* trigonal LaMgNi2Si2 (No. 164): r2SCAN average volume per atom 16.9 Å³ per atom
* orthorhombic Y24ZnTa8N32 (No. 69), without spin polarization: r2SCAN average volume per atom 13.4 Å³ per atom
* eta-Hf3N2 (No. 166): r2SCAN, for its lowest face E_surf 1.81 J/m2, workfunction ϕ 3.26 eV
* orthorhombic Ba2PrGaS5 (No. 69): r2SCAN ΔHf -2.00 eV atom⁻¹
* mullite-type Bi2Fe4O9: r2SCAN+U ΔHf -1.59 eV atom⁻¹
* Sr3CrN4 (Pbca): r2SCAN bulk elastic modulus 72 GPa
* SrCuScTe3 (Cmcm): r2SCAN ΔHf -1.30 eV atom⁻¹
* Pb2MgWO6 (Fm-3m): HSE06 computed smallest direct gap 3.83 eV
* Zn2ScSbO6 (R3): HSE06 computed smallest direct gap 4.31 eV
* rhombohedral SrTa2O3(PO4)2 (No. 166), (0001) surface: r2SCAN (remark: may be polar) specific surface energy 2.07 J/m2
* tetragonal Hf4PdAu (No. 123): r2SCAN ΔHf -0.49 eV atom⁻¹
* orthorhombic Dy6Co2Sn (No. 71): r2SCAN+rVV10 calculated density 9.12 g/cm^3, decomposition energy (negative if stable) 33 meV per atom, DOS(EF) 0.64 per eV per atom
* orthorhombic Mo2OsB2 (No. 58), (110) surface: r2SCAN specific surface energy 3.00 J/m2
* Ti4GeSi3 (P21/m), dilute Ru solute: r2SCAN dilute heat of solution of Ru 0.24 eV, enthalpy of solution of Ru at saturation 1.42 eV, change in supercell volume due to one Ru atom -2.4 Å³
* monoclinic Zr5TaC6 (No. 12), (10-1) surface: r2SCAN WF 3.68 eV
* monoclinic K2GeSe4 (No. 14): DD-r2SCANH with spin-orbit coupling excess of the smallest direct bandgap over the fundamental bandgap at the DD-r2SCANH level 0.06 eV
* Pd5Se (C2/m): r2SCAN calculated density 11.00 g/cm^3, decomposition energy (negative if stable) 48 meV per atom, atomization energy per atom 3.93 eV atom⁻¹, DOS(EF) 0.80 per eV per atom
* Pd5Te2 (C2/m), (001) surface: r2SCAN specific surface energy 0.75 J/m2
* orthorhombic Ru2P (No. 62), (210) surface: r2SCAN specific surface energy 1.84 J/m2
* monoclinic RbTaSBr4 (No. 5), element: Li: the filling of voids (r2SCAN+rVV10) inserted Li per f.u. 2
* orthorhombic AgCuSO4 (No. 43), without spin polarization: HSE06 average volume per atom 14.3 Å³ per atom
* orthorhombic Er4AlS2 (No. 63), (023) surface: r2SCAN WF 3.24 eV
* Ga4SiO8 (C2/m), interstitial Li: a hydrogen-like model (on r2SCAN's band mass) (remark: a hydrogen-like estimate) donor ionisation energy (EC − ED) 0.04 eV, depth of the deepest CTL from the closest band edge 0.04 eV
* Ba2FeUO6 (I4/mmm): r2SCAN+U average volume per atom 15.0 Å³ per atom [experimental value: Ba2FeUO6 (Fm-3m): volume = 14.61 Å³/atom (diffraction)]